According to DFT (r2SCAN), ZrTa2C2 (space group Immm) has an energy of formation of -0.82 eV per atom.
At the DFT (r2SCAN) level, Ge3As4 (space group P-43m) shows an energy of formation of -0.01 eV per atom.
At the WC level, MgPbSn₂S₃Se (space group Pm, #6) (remark: doubtful: it includes the strain energy of another functional's geometry) shows an energy of formation of -0.66 eV per atom.
According to DFT (PBEsol), Zn₃STe₂ (space group P6₃mc, #186) has an energy of formation of -0.47 eV per atom.
At the rMS-RPBEl level, BaMg₂PtAu (space group I4mm, #107) shows an energy of formation of -0.66 eV per atom.
According to LDA+SOC, Pt3Al (space group I4/mcm) has an energy of formation of -0.69 eV per atom. As measured, Pt3Al (P4/mbm) has a formation enthalpy of -280 kJ/mol (quoted from the de Boer 1988 and Pretorius 1991 compilations).
At the DFT-LDA level, V2Pd5Pt (space group I4/mmm) (remark: not the ground state; doubtful: it includes the strain energy of another functional's geometry) shows an energy of formation of -0.25 eV per atom.
According to PET-MAD-S 1.6 (machine-learned potential), Zr₂C (space group P-3m1, #164) has an energy of formation of -0.74 eV per atom.
At the TM level, CaZrO3 (space group R-3c) shows an energy of formation of -3.38 eV per atom. Measurements on CaZrO3 (Pnma) find a formation enthalpy of -1766.9 kJ/mol, or -3.6625 eV/atom (298 K).
According to hybrid DFT (HSE06), InGa₂Al₂As₅ (space group I-4m2, #119) has an energy of formation of -0.49 eV per atom.
According to DFT (r2SCAN), Ga₂Te₅ (space group I4/m, #87) has an energy of formation of -0.30 eV per atom.
According to MACE-MPA-0 (machine-learned potential), CsAuMnTe₂ (space group Cmme, #67) (remark: not the ground state) has an energy of formation of -0.52 eV per atom.
At the DFT (PBEsol) level, PbCdSTe (space group P3m1, #156) shows an energy of formation of -0.32 eV per atom.
At the DFT-LDA level, HfCu₄ZnAl₂ (space group P4/mmm, #123) shows an energy of formation of -0.23 eV per atom.
According to vdW-DF-cx, NaLaGeO₄ (space group P4/nmm, #129) (remark: doubtful: it includes the strain energy of another functional's geometry) has an energy of formation of -2.47 eV per atom.
According to DFT (PBEsol), Cs₂AuBr (space group R-3m, #166) has an energy of formation of -1.01 eV per atom.
According to DFT (PBEsol), SrIrZnGa (space group R3m, #160) has an energy of formation of -0.35 eV per atom.
According to PET-OMAD-S (machine-learned potential), GaBP₂ (space group P-4m2, #115) has an energy of formation of -0.22 eV per atom.
According to hybrid DFT (HSE06), ordered In₀.₂Ga₀.₈N (space group R3m, #160) has an energy of formation of -0.37 eV per atom.
According to hybrid DFT (HSE06), Pt₃Cu (space group I4/mmm, #139) (remark: doubtful: it includes the strain energy of another functional's geometry) has an energy of formation of -0.12 eV per atom.
At the DFT (PBEsol) level, ordered In₀.₄Al₀.₆Sb (space group I-4m2, #119) shows an energy of formation of -0.08 eV per atom.
At the DFT-LDA level, LaPd₅Sn₂ (space group I4/mmm, #139) shows an energy of formation of -0.55 eV per atom.
At the DFT (r2SCAN) level, In6N2P3As (space group P3m1) shows an energy of formation of -0.10 eV per atom.
At the DFT (PBEsol) level, Rb₂PtTe₂ (space group Immm, #71) shows an energy of formation of -0.78 eV per atom.